First-principles data

Experimentally, HfSi2 (Cmcm) has a volume of 16.23 Å³/atom (diffraction). We ran AM05 on hafnium disilicide (space group Fddd) and found that its volume is 15.6 Å³ per atom. We ran GLLB-SC on MgAl2O4 spinel (space group Fd-3m) (-1.5% biaxial strain in the (001) plane, other dimensions held) and found that its calculated band gap is 9.27 eV. When HgMg$_{5}$Te$_{6}$ (space group Cm) is calculated with PET-MAD-S 1.6 (machine-learned potential), the energy of formation is -0.94 eV per atom. When ScYAl$_{2}$O$_{6}$ (space group P4/mmm) is calculated with DFT (PBE) (remark: doubtful: it includes the strain energy of another functional's geometry), the energy of formation is -3.00 eV per atom. When Al5PAs2Sb2 (space group Cm) is calculated with DFT-LDA, the energy of formation is -0.37 eV per atom. When δ-gallium(II) selenide (biaxial ε$_{∥}$ = -2.4%, (0001) plane) is calculated with PBE+D3(BJ), the energy relative to the unstrained cell is 10.40 meV/atom and the mean in-plane stress, positive in tension is -2.954 GPa. We ran DFT (PBEsol) on Ge2AlTaO6 (space group P4/mmm) (on the lattice of Sn2AlTaO6) and found that its calculated band gap is 1.05 eV. As measured, NbSe2 (P-3m1) has a = 3.53, c = 6.29 Å (1T). As measured, NbSe2 (hexagonal, P63/mmc) has a density of 6.3 g/cm³ (298 K). We ran PBE+D3(BJ) on 1T-niobium diselenide (space group P$\bar{3}$m1) and found that its lattice constant a is 3.427 Å, its lattice constant c is 6.107 Å, its density is 6.708 g/cm³, its mean distance to the nearest neighbour is 2.597 Å, its shortest distance from Nb to its first shell of neighbours is 2.597 Å and its longest distance from Nb to its first shell of neighbours is 2.597 Å.